Computed values

r²SCAN run on kagome Fe3Sn2 (space group R-3m) finished: maximum local magnetic moment = 2.62 Bohr magnetons, Js = 1.04 T, abs(P(EF)) = 26 %, ferromagnetic stabilization energy relative to the lowest competing magnetic order = 9 meV per magnetic atom; vs experimental value: ordered moment = 2.02 μB (rhombohedral, for Fe, 4.2 K), net moment = 1.18 μB/atom (roughly, at 5 K)
r²SCAN run on tetragonal Mn4Fe3CuAs4 (space group P4/nmm) (remark: the magnetic order is undecided) finished: maximum local magnetic moment = 3.89 Bohr magnetons, Js = 0.18 T, abs(P(EF)) = 33 %, ferromagnetic stabilization energy relative to the lowest competing magnetic order = -135 meV per magnetic atom
r²SCAN run on triclinic FeCo47Si23B (space group P1) finished: maximum local magnetic moment = 2.75 Bohr magnetons, Js = 0.61 T, abs(P(EF)) = 32 %
HSE run on cubic Mn3Al2Si3O12 (space group Ia-3d) finished: maximum local magnetic moment = 4.36 Bohr magnetons, Js = 0.00 T, ferromagnetic stabilization energy relative to the lowest competing magnetic order = -5 meV per magnetic atom
r²SCAN+rVV10 run on monoclinic HgZn36Mn2PtTe40 (space group Pm) (remark: the magnetic order is undecided) finished: maximum local magnetic moment = 4.34 Bohr magnetons, Js = 0.04 T, abs(P(EF)) = 51 %, ferromagnetic stabilization energy relative to the lowest competing magnetic order = -1 meV per magnetic atom
r²SCANh run on triclinic Ca7CuZn8O16 (space group P1) (remark: the magnetic order is undecided) finished: maximum local magnetic moment = 0.70 Bohr magnetons, Js = 0.03 T, ferromagnetic stabilization energy relative to the lowest competing magnetic order = -0.1 meV per magnetic atom
r²SCAN+U run on tetragonal CuNiVO4 (space group P4_122) (remark: the magnetic order is undecided) finished: maximum local magnetic moment = 1.68 Bohr magnetons, ferromagnetic stabilization energy relative to the lowest competing magnetic order = 1 meV per magnetic atom
r²SCAN run on trigonal Zr12Co4As13 (space group P-3m1) (remark: the magnetic order is undecided) finished: maximum local magnetic moment = 0.62 Bohr magnetons, Js = 0.03 T, abs(P(EF)) = 32 %, ferromagnetic stabilization energy relative to the lowest competing magnetic order = -1 meV per magnetic atom